optB88-vdW predicts that ZrVTi2Si4 in Cmmm has a density of states N(E) averaged over approximately E_F ± 0.2 eV of 0.630 states/eV per atom. DFT-PBE gives rock-salt HfN in No. 225 (under biaxial strain of +1.2% in the (111) plane) a density of states N(E) averaged over approximately E_F ± 0.2 eV of 0.304 states/eV per atom, a mean Fermi velocity ⟨v_F⟩ of 10.74 10⁵ m/s and an average in-plane stress (tensile positive) of 5.019 GPa. SevenNet-0 (machine-learned potential) gives orthorhombic Ti2PbBaO6 in No. 25 a formation energy from the elements of -2.75 eV/atom. In the lab, FeBiO3 (rhombohedrally distorted perovskite, R3c) shows an ordered moment of 4.11 μB (single crystal, for Fe). DFT-PBEsol predicts that rhombohedral FeBiO3 in No. 160 has a largest local magnetic moment (spin contribution) of 3.678 Bohr magnetons. LDA+SOC predicts that a sheet of MoW3S8 has an ionisation energy of 5.83 eV. PET-OMat-S (machine-learned potential) predicts that orthorhombic ZnNi2Ti in No. 47 has a lowest optical phonon frequency at Γ (imaginary shown as negative) of 156.1 cm-1. PET-OMat-S (machine-learned potential) gives hexagonal NiCoRu2 in No. 187 a Hill-averaged shear modulus G_H of 114.9 GPa, a Hill Young's modulus E_H of 296.1 GPa, a c11 of 395.1 GPa, a c12 of 157.4 GPa, a c13 of 142.9 GPa and a c33 of 422.2 GPa. WC gives hexagonal ScY in No. 187 ([0001] axis strained by +1.5%, remaining dimensions unchanged) a density of states N(E) averaged over approximately E_F ± 0.2 eV of 1.949 states/eV per atom and a mean Fermi velocity ⟨v_F⟩ of 2.532 10⁵ m/s. In the lab, CuCl (F-43m) shows a Debye temperature of 180.4 K (from elastic constants). In the lab, CuCl (zincblende, F-43m) shows a transverse speed of sound of 1.456 km/s (Hill average from single-crystal stiffnesses, ultrasonic pulse). DFT-PBEsol gives rock-salt CuCl a polycrystalline transverse sound velocity of 1.394 km/s and a Debye temperature derived from elastic moduli of 188.7 K. DFT-r2SCAN gives zircon-type ScPO4 (-0.75% [110] uniaxial strain) (remark: doubtful) an electron band mass of 2.56 m_0. DFT-PBE predicts that orthorhombic ordered W0.75Mo0.25Te2 in No. 25 (remark: doubtful) has an electron band mass of 0.45 m_0. Experiment gives ZrBaO3 (Pm-3m) an optical gap of 4.76 eV (assuming an indirect gap, at an unstated temperature, from a Tauc plot of transmission, on a single crystal). DFT-PBEsol predicts that cubic perovskite ZrBaO3 has a calculated E_g of 3.13 eV. PBE+D3(BJ) gives orthorhombic NbW2VS8 in No. 25 (under biaxial strain of +0.8% in the (010) plane) an a-axis length of 3.216 Å, a unit-cell parameter b of 11.92 Å, a cell parameter along the c axis of 5.564 Å, a density of 5.980 g/cm3, an average nearest-neighbour interatomic distance of 2.399 Å and a minimum first-shell coordination distance d_min of S of 2.368 Å. RPBE gives hexagonal ZnAgLa in No. 187 (+1% [11-20] uniaxial strain) an average volume per atom of 25.0 A^3/atom. DFT-PBE predicts that monoclinic ordered Sn0.5Ge0.5 in No. 8 (under biaxial strain of +1% in the (001) plane) has an a-axis length of 6.236 Å, a unit-cell parameter b of 5.672 Å, a cell parameter along the c axis of 10.97 Å, a density of 6.549 g/cm3, an average nearest-neighbour interatomic distance of 2.776 Å and a minimum first-shell coordination distance d_min of Ge of 2.689 Å. SevenNet-0 (machine-learned potential) gives tetragonal Zr2HfN3 in No. 139 (+0.8% [001] uniaxial strain) an elastic strain energy of 0.854 meV atom⁻¹ and a uniaxial tensile stress (negative in compression) of 2.798 GPa. DFT-PBE predicts that hexagonal Ge3Hf3N8 in No. 174 has a calculated E_g of 1.65 eV. DFT-PBE predicts that trigonal Hf2WSiO8 in No. 156 has a density of states N(E) averaged over approximately E_F ± 0.4 eV of 0.386 states/eV per atom. SevenNet-l3i5 (machine-learned potential) gives tetragonal AlSc2YN4 in No. 139 an average volume per atom of 11.8 A^3/atom. DFT-PBEsol gives NaVO2 in R-3m (+3% biaxial strain in the (001) plane, other dimensions held) (remark: not the ground state) an average nearest-neighbour interatomic distance of 2.139 Å, a minimum first-shell coordination distance d_min of Na of 2.398 Å and a maximum first-shell bond length around sodium of 2.402 Å. GFN1-xTB (tight binding) gives hexagonal ordered W0.5Mo0.5Se2 in No. 187 (-1.5% [0001] uniaxial strain) (remark: without LO-TO splitting) a highest Γ-point phonon frequency of 305 cm-1. Measurements on ReLiO4 (P-1) find a volume of 14.47 Å³/atom (diffraction). SevenNet-l3i5 (machine-learned potential) gives cubic ReLiO4 in No. 227 an average volume per atom of 14.4 A^3/atom. DFT-PBE gives hexagonal CoRh in No. 187 (under biaxial strain of +1% in the (0001) plane) a net magnetization of 1.29 Bohr magnetons per atom. MACE-MPA-0 (machine-learned potential) gives trigonal V5HfCN5 in No. 156 (under biaxial strain of -2.4% in the (0001) plane) an average volume per atom of 9.3 A^3/atom.